- Ba₂TiSnO₆ (space group P4/mmm), -3% biaxial strain in the (110) plane: GGA-PBEsol calculated band gap 2.67 eV
- 1T-HfSe₂: rev-vdW-DF2 calculated band gap 0.47 eV; vs experimental value: band gap 1.1 eV
- ordered Ge₀.₂₅Sn₀.₇₅O₂ (space group C2/m): HSE06@PBE calculated band gap 2.74 eV
- GaAlO3 (space group Cm): HSEsol calculated band gap 4.94 eV; vs experimental value: GaAlO3 (alloy, R-3c): band gap 6.45 eV (film, XPS energy-loss onset)
- ordered GaP₀.₂₅As₀.₅Sb₀.₂₅ (space group P3m1): HSE (remark: doubtful: the step to a band edge, which was taken from another method's bands, may not hold here) calculated band gap 0.29 eV
- ordered PdTe₀.₅Se₀.₅S (space group Pc), +1.2% uniaxial strain along [001]: GGA-PBEsol (remark: doubtful: it relaxed to a cell whose proportions differ from the given one's by over 8%) calculated band gap 0.00 eV
- HfSSe (space group P3m1), +4.5% shear strain between [0001] and [1-100]: HSE06@PBE calculated band gap 1.28 eV
- ordered In₀.₅Ga₀.₅P₀.₅As₀.₅ (space group Pmm2): GGA-PBE (remark: doubtful: the gap is so narrow that the bands may be crossed or inverted) calculated band gap 0.08 eV
- ordered In₀.₂Ga₀.₄Al₀.₄Sb (space group Imm2), +2% biaxial strain in the (100) plane: DFT-LDA calculated band gap 0.00 eV
- Ga₄Al₃As₇ (space group Cm), Cm order with 43% unlike pairs: HSE06@PBE calculated band gap 1.81 eV
- zinc-blende GaN (space group F-43m), +0.75% biaxial strain in the (001) plane: GGA-PBE calculated band gap 1.45 eV; vs experimental value: unstrained GaN (zincblende, F-43m): band gap 3.23 eV (direct, modulated photoreflectance)
- CuGaS₂ (space group P3m1), -4.5% biaxial strain in the (0001) plane, other dimensions held: GGA-PBE calculated band gap 0.00 eV; vs experimental value: unstrained CuGaS2 (I-42d): band gap 2.33 eV
- trigonal Te (space group P3₂21), +2.4% uniaxial strain along [0001]: GGA-PBE (remark: doubtful: the gap is so narrow that the bands may be crossed or inverted) calculated band gap 0.02 eV; vs experimental value: unstrained Te (hexagonal, P3121): band gap 0.34 eV
- GeSiN₂O (space group P2₁), +1.5% biaxial strain in the (100) plane: GGA-PBE calculated band gap 3.39 eV
- monoclinic CaC₂-II: HSE06@PBE calculated band gap 3.16 eV
- tetragonal HfO₂, +1.6% biaxial strain in the (001) plane: GW (G0W0@PBE) calculated band gap 6.07 eV; vs experimental value: unstrained HfO2 (phase not stated): band gap 5.8 eV (approximate value)
- L10 FePd: WC calculated band gap 0.00 eV
- ZrCoBi (space group F-43m), +4.5% biaxial strain in the (110) plane: DFT-LDA calculated band gap 0.63 eV
- GaAl₂N₃ (space group P3m1): GW (G0W0@PBE) calculated band gap 4.21 eV; vs experimental value: GaAl2N3 (alloy, P63mc): band gap 4.87 eV (film, optical transmittance and reflectance)
- ZrVTa₂Ti₂C₆ (space group P3m1), -2% biaxial strain in the (0001) plane: GGA-PBE calculated band gap 0.00 eV
- Ga6AlP2As5 (space group Cm), +1% uniaxial strain along [100]: HSE06@PBE (remark: doubtful: the k-mesh, or the interpolation on it, may be too coarse) calculated band gap 1.42 eV
- ordered CdS₀.₅Se₀.₅ (space group P3m1), +1% uniaxial strain along [11-20]: GGA-PBEsol calculated band gap 0.61 eV
- Li₂ThN₂ (space group P3̄), at 6 GPa: HSE06+D4 calculated band gap 3.19 eV
- wurtzite AlP: HSE06@PBE calculated band gap 2.68 eV; vs experimental value: AlP (adamantine, F-43m): band gap 2.41 eV (300 K)